TiAl2Ru3 [P4/mmm] | LDA | mean density of states in a window of roughly ±0.2 eV centred on EF: 0.669 states/eV per atom
α-aluminum trifluoride | GGA-PBEsol | length of lattice vector a: 4.946 angstrom | length of lattice vector c: 12.51 angstrom | ρ: 3.157 g/cm³ | mean nearest-neighbour distance: 1.808 angstrom; vs experiment: a = 4.925, c = 12.448 Å (VF3 type), density = 3.2 g/cm³
TaSiC2 [P3m1] | GGA-PBEsol | enthalpy of formation: 0.10 eV per atom
delta-Al3Ni2 | PET-OMAD-S (machine-learned potential) (remark: without LO-TO splitting) | highest phonon wavenumber at q = 0 (without LO–TO splitting): 375 cm-1
ZrTiN [P4/nmm] | GGA-PBEsol | intrinsic resistivity at 300 K: 47.3 micro-ohm cm
rutile germanium oxide | HSE06@PBE | calculated minimum direct band gap: 3.409 eV; vs experiment: band gap = 4.68 eV (rutile, 10 K, optical absorption)
titanium [P6/mmm] | GGA-PBEsol | volume: 16.5 Å³/atom; vs experiment: Ti (P63/mmc): volume = 17.66 Å³/atom (diffraction)
antifluorite dilithium selenide [Fm-3m], at 6 GPa | GGA-PBEsol | elastic stiffness constant C44: 35.81 GPa | Poisson's ratio (Hill): 0.267 | polycrystalline longitudinal elastic wave velocity vl: 5.458 km s⁻¹ | transverse wave speed cT in a polycrystalline solid: 3.078 km s⁻¹ | Debye characteristic temperature from elastic data: 410.6 K
wurtzite ZnS [P63mc], +0.75% biaxial strain in the (0001) plane | GGA-PBEsol | minimum optical phonon frequency ω_min at the Γ point (imaginary modes negative): 68.66 cm-1
zinc-blende beryllium selenide, -1.5% biaxial strain in the (001) plane | rSCAN | reciprocal of the direction-averaged inverse hole effective mass: 0.363 mₑ | strain energy Es: 3.810 meV atom⁻¹ | mean in-plane normal stress in the tension-positive convention: -2.344 GPa
NbWMo2 [Fm-3m] | LDA | volume: 15.6 Å³/atom
calcite-type cadmium(II) carbonate, +1.5% uniaxial strain along [0001], other dimensions held | MS2 | calculated minimum direct band gap: 3.990 eV